1. Rb₂Sn₂O₃ (R-3m): PBEsol cell volume per atom 22.9 Å3/atom; vs experiment: volume = 23.07 Å³/atom (diffraction)
2. B33 HfNi (Cmcm): SevenNet-l3i5 (machine-learned potential) cell volume per atom 16.2 Å3/atom